{"formula": "Ba₂YCuS₄", "sg": "C2/m, #12", "xc": "r2SCAN", "density ρ [g cm⁻³]": 4.43, "E_hull (compound itself excluded from the hull) [meV atom⁻¹]": 65, "E_coh [eV per atom]": 5.02}
{"formula": "MnIn₄Cr₃O₁₄", "sg": "R3̄, #148", "xc": "r2SCAN+U", "density ρ [g cm⁻³]": 6.37, "E_hull (compound itself excluded from the hull) [meV atom⁻¹]": 68}
{"formula": "LiBC₂O₆", "sg": "C222₁, #20", "xc": "r2SCAN", "total magnetic moment per atom [Bohr magnetons per atom]": 0.00}
{"formula": "RbNb(AsO₄)₂", "sg": "C2/m, #12", "xc": "HSE06", "calculated direct gap Eg^dir [eV]": 4.14}
{"formula": "Na2LuYO4", "sg": "C2/c", "xc": "HSE06", "heat of formation [eV per atom]": -2.89}
{"formula": "Fe₅Co₈Ge₃", "sg": "Pm3̄m, #221", "xc": "r2SCAN", "density ρ [g cm⁻³]": 8.67, "E_coh [eV per atom]": 4.75, "density of states at the Fermi energy [per eV per atom]": 0.186}
{"formula": "Rh₂TeBr₄Cl", "sg": "P1̄, #2", "xc": "r2SCAN+D4", "density ρ [g cm⁻³]": 5.67, "E_hull (compound itself excluded from the hull) [meV atom⁻¹]": 5}
{"formula": "LiWIr₂", "sg": "Fm3̄m, #225", "xc": "r2SCAN", "total magnetic moment per atom [Bohr magnetons per atom]": 0.18}
{"formula": "Hg₉O₈Cl₂", "sg": "P1̄, #2", "xc": "r2SCAN+rVV10", "density ρ [g cm⁻³]": 9.90, "E_hull (compound itself excluded from the hull) [meV atom⁻¹]": 28, "E_coh [eV per atom]": 2.18}
{"formula": "HfTa₄C₅", "sg": "I4/m, #87", "xc": "r2SCAN", "heat of formation [eV per atom]": -0.78}
{"formula": "LiBeN", "sg": "Pnma, #62", "xc": "r2SCAN+rVV10", "volume per atom [Å^3/atom]": 8.6, "experiment": "LiBeN (P21/c): volume 8.58 Å³/atom (diffraction)"}
{"formula": "Na₂UTcO₆", "sg": "P2₁/c, #14", "xc": "r2SCAN", "density ρ [g cm⁻³]": 6.37, "E_hull (compound itself excluded from the hull) [meV atom⁻¹]": 3, "E_coh [eV per atom]": 5.56}